DFT results

[DFT-r2SCAN] Ra16Ga16O39(O2) in P1, no spin: V/N = 17 Å³/atom
[DFT-PBEsol] monoclinic Cd2Ge2SbP3 in C2, compare: mixture: PBEsol equilibrium volume = 24.07 Å³/atom, energy of formation ΔEf (GGA-PBEsol) = -0.033 eV/atom
[DFT-r2SCAN] orthorhombic MoTiB2 in Amm2: compression modulus = 276 GPa
[r2SCAN with the RPA's correction] BaHfN2 in P4/nmm, neutral N vacancy: nitrogen vacancy energy E_vac with the random-phase approximation (RPA) correction = 3.57 eV
[r2SCAN+rVV10] Li2HfO3 in C2/c: V/N = 10 Å³/atom
[DFT-r2SCAN] hexagonal SnZrSc in P63/mmc, (21-30) face: surface energy γ = 1.3 J/m2
[DFT-r2SCAN] monoclinic Zn2GeSiN4 in P21, (1 0 1) face (remark: may be polar): surface energy γ = 2.1 J/m2
[r2SCAN+rVV10] lautite (CuAsS) in Pnma: calculated density = 4.96 g/cm3, E_compound − E_competing phases = -10 meV/atom, cohesive energy (E_coh) = 3.66 eV/atom; vs measured: CuAsS (lautite, Pna21): density 4.9 g/cm³
[r2SCANh] triclinic Ti7GeNb8Sb8O48 in P1: E_f = -2.6 eV/atom
[DFT-r2SCAN] orthorhombic BiLa3O6 in Pbca, spin-restricted: E_f = -3.1 eV/atom
[r2SCAN+rVV10] AlB2-type TaB2 in P6/mmm: E_f = -0.7 eV/atom; vs measured: formation enthalpy -189 kJ/mol (at 298 K, by fluorine bomb calorimetry)
[DD-r2SCANH with spin-orbit coupling] LiAsSe2 in Cc: calculated band gap = 1.1 eV; vs measured: band gap 1.06 eV (powder)
[r2SCAN+rVV10] tetragonal In3Ru in P42/mnm: calculated band gap = 0.3 eV
[DFT-HSE06] orthorhombic Nd2GeP in Cmcm (remark: 4f levels left out): calculated band gap = 0.0 eV
[DFT-r2SCAN] Pr3Cu4Si4 in Immm: calculated density = 6.46 g/cm3, E_compound − E_competing phases = 76 meV/atom, DOS at the Fermi level = 0.23 per eV per atom
[DFT-HSE06] tetragonal GaInAg2Te4 in I-4: calculated Eg (direct) = 1.08 eV, calculated band gap including spin-orbit coupling = 0.85 eV; vs measured: AgGa0.5In0.5Te2 (alloy, I-42d): band gap 1.12 eV (film, 295 K, optical absorption edge), band gap 1.16 eV (film, 295 K, optical absorption edge)